DFT results

[r2SCAN] Sc5C (C2/m): ΔEf = -0.24 eV atom⁻¹
[r²SCAN+rVV10] AlCd2AgS4 (Pmn21): ΔEf = -0.84 eV atom⁻¹
[r2SCAN] V6Fe4Ca3O24 (P-1): ΔEf = -2.49 eV atom⁻¹
[r2SCAN] Co2MnGe (Fm-3m): ΔEf = -0.27 eV atom⁻¹; vs lab value: formation enthalpy = -127 kJ/mol, or -0.328 eV per atom (give or take 0.031, at 298 K, by direct synthesis calorimetry)
[r²SCAN+rVV10] NdCsS2 (P63/mmc): ΔEf = -2.14 eV atom⁻¹
[PBEsol] SrBa5O6 (C2/m): ΔEf = -2.62 eV atom⁻¹
[r²SCAN+rVV10] AlBeTa4 (P4/mcc): ΔEf = -0.23 eV atom⁻¹
[r2SCAN] marcasite-type MnSb2 (Pnnm): ΔEf = -0.11 eV atom⁻¹
[r2SCAN] tetragonal WSi2: ΔEf = -0.30 eV atom⁻¹; vs lab value: formation enthalpy = -92.885 kJ/mol
[r²SCAN+U] V3Ti2Li3O10 (C2/m): ΔEf = -2.71 eV atom⁻¹
[r2SCAN] Si3C (P-4m2): ΔEf = 0.26 eV atom⁻¹
[r2SCAN] hexagonal ZrO (P-62m): ΔEf = -2.90 eV atom⁻¹
[r²SCAN+rVV10] Co5Fe (Cmmm): ΔEf = -0.01 eV atom⁻¹
[r²SCAN+rVV10] SrGa(HAsO4)(AsO4)·2H2O (P21), no spin: ΔEf = -1.61 eV atom⁻¹
[r2SCAN] Ca5B3N6 (Im-3m): ΔEf = -1.27 eV atom⁻¹
[r2SCAN] spinel ZnIn2O4 (Fd-3m): ΔEf = -1.76 eV atom⁻¹
[r²SCAN+rVV10] BaTe2 (I4/mcm): ΔEf = -1.43 eV atom⁻¹
[r²SCANh] Cu16Zn8ZrSi7S32 (Cm): ΔEf = -0.76 eV atom⁻¹
[r²SCAN+rVV10] orthorhombic BaSi2 (Pnma): ΔEf = -0.47 eV atom⁻¹; vs lab value: formation enthalpy = -36.6 kcal/mol (298 K)
[PBEsol] TaPt6Zn (P4/mmm): ΔEf = -0.62 eV atom⁻¹
[r²SCAN+rVV10] TiCr3Te8 (P-3m1): ΔEf = -0.47 eV atom⁻¹
[r2SCAN] AuMo24Si7 (Im-3): ΔEf = -0.27 eV atom⁻¹
[r2SCAN] InNb4C2As (P-6m2): ΔEf = -0.63 eV atom⁻¹
[HSE06] Sr7Ag8SnAs8O32 (P1): ΔEf = -1.62 eV atom⁻¹